Compound & Symmetry & System & lab value & Theory & Result \\
\hline
NaBaBiF6 & P3 & - & - & G0W0 with spin-orbit coupling & calculated band gap E$_g$ 7.3 eV \\
beta-zirconium nitride iodide & - & temperature: 300 & - & Boltzmann equation in r2SCAN+rVV10 & average lattice thermal conductivity at 300 K from the Boltzmann transport equation with r2SCAN 11.35 W m-1 K-1 \\
Ti$_2$ZrS$_6$ & C2/m, no. 12 & - & - & DFT (r2SCAN) & calculated density 3.26 g/cm3; E$_{hull}$ (compound itself excluded from the hull) 18 meV/atom; crystal binding energy relative to isolated atoms 5.22 eV per atom \\
GaCd$_4$Pd$_3$ & I4/mcm, no. 140 & - & - & DFT (r2SCAN) & heat of formation -0.4 eV per atom \\
lithium sodium sulfate & P2$_1$2$_1$2$_1$, no. 19 & - & NaLiSO4 (P31c): volume = 11.83 Å³/atom (296 K, diffraction) & DFT (r2SCAN) & V/N 12 Å³ per atom \\
Y$_2$Lu$_2$Ge$_3$ & I2$_1$3, no. 199 & - & - & DFT (r2SCAN) & magnetic moment 0.0 μ_B/atom \\
Ti$_4$GeC$_3$ & R-3m, no. 166 & - & - & DFT (r2SCAN) & calculated density 5.28 g/cm3; E$_{hull}$ (compound itself excluded from the hull) 31 meV/atom; crystal binding energy relative to isolated atoms 6.61 eV per atom; electronic density of states at the Fermi level N(E$_F$) 0.26 per eV per atom \\
CaLiP & P6$_3$/mmc, no. 194 & - & - & r2SCAN+rVV10 & heat of formation -1.2 eV per atom \\